First-principles data

ordered InP$_{0.5}$Sb$_{0.25}$As$_{0.25}$ (No. 115), 1 + 1 superlattice / PET-MAD-S 1.6+D3(BJ) (machine-learned potential) / average volume per atom: 28.1 Å^3/atom
Li$_4$Ag$_2$BiSb (No. 115), 2 + 2 superlattice / DFT (PBE) / average volume per atom: 19.2 Å^3/atom
Li$_4$Hf$_2$TaV (No. 25), 1 + 1 superlattice / PET-OMAD-S (machine-learned potential) / average volume per atom: 17.8 Å^3/atom
CdMgZn2S4 (P-42m) / DFT (PBE) / average volume per atom: 22.3 Å^3/atom
AlAg (Pbcm), 2 + 2 superlattice / WC / average volume per atom: 16.4 Å^3/atom; vs experimental value: AlAg (R-3m): volume 17.18 Å³/atom (diffraction)
ordered Sn$_{0.5}$Ge$_{0.5}$Te (No. 8) / PET-MAD-S 1.6 (machine-learned potential) / average volume per atom: 30.6 Å^3/atom
In$_3$GaAl$_2$As$_6$ (No. 115) / MACE-MPA-0 (machine-learned potential) / average volume per atom: 26.5 Å^3/atom
Al$_2$GaP$_3$ (No. 156) / DFT (PBEsol) / average volume per atom: 20.4 Å^3/atom
metallic silver (No. 225) / DFT-LDA / average volume per atom: 16.0 Å^3/atom; vs experimental value: volume 17.06 Å³/atom (diffraction)
ordered Cd$_{0.5}$Zn$_{0.5}$S$_{0.5}$Se$_{0.5}$ (No. 156) / MACE-MPA-0 (machine-learned potential) / average volume per atom: 25.0 Å^3/atom
AgPb (P4/mmm), 1 + 1 superlattice / EAM (force field) (remark: doubtful) / average volume per atom: 23.1 Å^3/atom
Ni2In-type MnNiGe / PET-OMat-S (machine-learned potential) / average volume per atom: 12.6 Å^3/atom